{"compound": "Ag2S3", "space_group": "R-3m", "method": "DFT-LDA", "V/N [Å³ per atom]": 16.9}
{"compound": "PtTaF6", "space_group": "C2/m", "method": "r2SCAN+rVV10", "V/N [Å³ per atom]": 14.4}
{"compound": "Mg4CdHgS6", "space_group": "P2/m", "method": "r2SCAN meta-GGA", "V/N [Å³ per atom]": 18.7}
{"compound": "TaCo3Al2", "space_group": "P4/mmm", "method": "MACE-MPA-0 (machine-learned potential)", "V/N [Å³ per atom]": 12.5}
{"compound": "TiWCo9Cu", "space_group": "R3m", "system": "under uniaxial strain of +0.75% in the [1-100] direction", "method": "r2SCAN meta-GGA", "remark": "doubtful", "V/N [Å³ per atom]": 11.4}
{"compound": "ordered CsAl0.5Ga0.5C2O6", "space_group": "P-1", "system": "under uniaxial strain of +1% in the [100] direction", "method": "GGA-PBEsol", "V/N [Å³ per atom]": 13.3}
{"compound": "In3Al3As4P2", "space_group": "Cm", "system": "at 2 GPa", "method": "r2SCAN meta-GGA", "V/N [Å³ per atom]": 24.0}
{"compound": "Mn6ZnSn", "space_group": "Pm", "system": "pressurized to 4 GPa", "method": "MACE-MPA-0 (machine-learned potential)", "remark": "doubtful", "V/N [Å³ per atom]": 12.7}
{"compound": "Cu3AsS4", "space_group": "Pc", "method": "DFT-LDA", "V/N [Å³ per atom]": 17.1, "experiment": "Cu3AsS4 (Pmn21): volume = 18.46 Å³/atom (diffraction)"}
{"compound": "Ta2GaC MAX phase", "method": "r2SCAN meta-GGA", "V/N [Å³ per atom]": 14.2}
{"compound": "orthorhombic PdGe", "system": "pressurized to 2.5 GPa", "method": "r2SCAN meta-GGA", "V/N [Å³ per atom]": 15.9, "experiment": "PdGe (Pnma) at ambient pressure: volume = 15.75 Å³/atom (diffraction)"}
{"compound": "Na3NbS2Se2", "space_group": "Cmm2", "method": "r2SCAN meta-GGA", "V/N [Å³ per atom]": 42.8}
{"compound": "Mo3Co3Pt2", "space_group": "Pmm2", "method": "EAM (force field)", "V/N [Å³ per atom]": 14.4}
{"compound": "CrPd2O6", "space_group": "C2/m", "system": "treated as non-magnetic", "method": "rev-vdW-DF2", "V/N [Å³ per atom]": 11.4}
{"compound": "Sc2Pd6B", "space_group": "Fm-3m", "method": "SevenNet-0 (machine-learned potential)", "V/N [Å³ per atom]": 15.3}
{"compound": "NiAl3", "space_group": "Pmmm", "system": "ε_biax = +1.6% in the (001) plane", "method": "GGA-PBEsol", "V/N [Å³ per atom]": 13.9}
{"compound": "SrCoNiP2", "space_group": "C2", "method": "r2SCAN meta-GGA", "V/N [Å³ per atom]": 16.6}
{"compound": "Ti12FeCo3", "space_group": "C2/m", "system": "-2% biaxial strain in the (001) plane", "method": "GGA-PBEsol", "V/N [Å³ per atom]": 14.0}
{"compound": "Bi2OSe2", "space_group": "P4/nmm", "system": "pressurized to 2 GPa", "method": "PET-MAD-S 1.6+D3(BJ) (machine-learned potential)", "V/N [Å³ per atom]": 23.1}
{"compound": "B11 TiAu", "space_group": "P4/nmm", "system": "+1.6% uniaxial strain along [001]", "method": "DFT-LDA", "V/N [Å³ per atom]": 16.1, "experiment": "unstrained TiAu (Pm-3m): volume = 17.23 Å³/atom (diffraction)"}
{"compound": "ScHf2In3", "space_group": "Cmmm", "method": "PET-MAD-S 1.6 (machine-learned potential)", "V/N [Å³ per atom]": 21.5}
{"compound": "ordered In0.6Al0.4As0.6Sb0.4", "space_group": "Imm2", "method": "GGA-PBEsol", "V/N [Å³ per atom]": 28.4}
{"compound": "C2ZnN2Se2", "space_group": "P2_1/c", "method": "r2SCAN+D3(BJ)", "V/N [Å³ per atom]": 19.2}
{"compound": "BaInO3", "space_group": "Pm-3m", "method": "r2SCAN meta-GGA", "V/N [Å³ per atom]": 15.1}